Calculated properties

DFT (PBEsol) predicts that wurtzite BeO [P63mc] (+2% uniaxial strain along [11-20]) (remark: without LO-TO splitting) has a highest-frequency Γ mode without LO–TO splitting of 863 cm⁻¹. In experiments on unstrained BeO (bromellite, P63mc), the highest zone-centre phonon is 1097 cm⁻¹ (Raman). DFT (PBE) predicts that RhAl [P3m1] has an E_form of -0.38 eV/atom. In experiments on RhAl (Pm-3m), the formation enthalpy is -212.7 kJ/mol (powder, direct synthesis calorimetry). PET-OMAD-S (machine-learned potential) predicts that Mg3ZnSe4 [P3m1] has a C44 of 12.40 GPa, a Poisson's ratio from the Hill-averaged bulk and shear moduli of 0.366, a longitudinal sound velocity vl (polycrystalline) of 4.276 km s⁻¹, a transverse sound velocity vt of the polycrystalline aggregate of 1.968 km s⁻¹ and a θD^el of 225.2 K. DFT (PBE) predicts that trigonal CsI2Rb [P-3m1] has an effective mass of electrons of 0.35 m_e. r2SCAN meta-GGA predicts that tetragonal F2STa [P4/mmm] (+2% (001) biaxial strain, out-of-plane dimension fixed) has an average DOS within approximately ±0.2 eV of the Fermi level of 0.504 states/eV per atom and an avg. Fermi velocity vF of 4.733 10⁵ m/s. mBJ gives Pb2HfTiO6 [Pmm2] (remark: doubtful) an effective mass of electrons of 1.58 m_e. DFT (PBEsol) predicts that rhombohedral Co6Ta7 [R-3m] has an average DOS within approximately ±0.4 eV of the Fermi level of 1.028 states/eV per atom. r2SCAN meta-GGA predicts that Pd8Ge3Si [Pmm2] (at 4 GPa) has an average volume per atom of 14.5 Å³/atom. DFT (PBEsol) predicts that monoclinic Ge3Si5 [Cm] (+3% strain applied along the [100] axis) has an E_strain of 8.845 meV atom⁻¹ and a longitudinal stress in uniaxial tension (+) or compression (−) of 4.589 GPa. DFT (PBEsol) gives tetragonal AlMnNi6 [P4/mmm] a total magnetic moment per atom of 0.63 μB per atom. When AlMnNi6 (alloy, Pm-3m) is measured, the saturation moment per atom is 0.4662 μB (vibrating sample magnetometer down to 4.2 K). DFT (PBEsol) predicts that TaNb3V2C6 [C2/m] (+1.6% uniaxial strain along [010]) has a maximum distance from Nb to its first-shell neighbors of 2.259 Å and an average transverse strain of -0.376 %. WC predicts that ZrTi3Si4 [P21/m] (remark: doubtful: it includes the strain energy of another functional's geometry) has an E_form of -0.84 eV/atom. EAM (force field) predicts that NiCuAl2 [R3m] (remark: doubtful: it relaxed to a cell whose proportions differ from the given one's by over 8%; without LO-TO splitting) has a highest-frequency Γ mode without LO–TO splitting of 299 cm⁻¹. RPBE predicts that rhombohedral Li2NbO6Ta [R3] has an orientationally averaged effective hole mass (harmonic average) of 2.012 m_e. SevenNet-l3i5 (machine-learned potential) predicts that NaC [I41/acd] has an average volume per atom of 18.2 Å³/atom. In the lab, it shows a volume of 18.12 Å³/atom (diffraction). PBE+D3(BJ) gives rutile O2Sn (under an applied pressure of 6 GPa) (remark: doubtful: it includes the strain energy of another functional's geometry) a relative enthalpy ΔH vs. the P6222 polymorph of -817.3 meV atom⁻¹. rSCAN gives tetragonal Cl3NbO [P42/mnm] (under an applied pressure of 1.5 GPa) an orientationally averaged effective hole mass (harmonic average) of 1.455 m_e. PET-OMat-S (machine-learned potential) predicts that CsPbCl3 [I4/mcm] has an average volume per atom of 36.7 Å³/atom. Experiment gives CsPbCl3 (Pm-3m) a volume of 35.22 Å³/atom (diffraction). PBE+D3(BJ) gives rhombohedral GaInSeTe [R3m] ((0001) biaxial strain, ε = -2.4%) a unit-cell edge length a of 3.962 Å, a c-axis length of 25.26 Å, a density of 5.674 g/cc, an average distance from each atom to its closest neighbor of 2.631 Å, a shortest Ga–neighbor distance in the first coordination shell of 2.614 Å and a maximum distance from Ga to its first-shell neighbors of 2.648 Å. DFT (PBE) gives rhombohedral CdO3Si [R32] an average volume per atom of 10.6 Å³/atom. Experimentally, CdO3Si (P21/c) has a volume of 12.62 Å³/atom (293 K, diffraction). GW (G0W0@PBEsol) gives hexagonal CuH [P63mc] a theoretical band-gap energy of 1.00 eV. PET-OMat-S (machine-learned potential) gives monoclinic Se4V3 [C2/m] an average volume per atom of 18.0 Å³/atom. When Se4V3 (C2/m) is measured, the volume is 18.24 Å³/atom (diffraction). DFT (PBEsol) predicts that rhombohedral AsF6Li [R-3] (using the LiPF6 cell parameters) (remark: without LO-TO splitting) has a highest-frequency Γ mode without LO–TO splitting of 674 cm⁻¹. Measurements on unstrained AsF6Li (R-3) find a highest zone-centre phonon of 712 cm⁻¹ (powder, infrared absorption). SevenNet-0 (machine-learned potential) gives rhombohedral Al2BiLaO6 [R32] (remark: without LO-TO splitting) a highest-frequency Γ mode without LO–TO splitting of 713 cm⁻¹.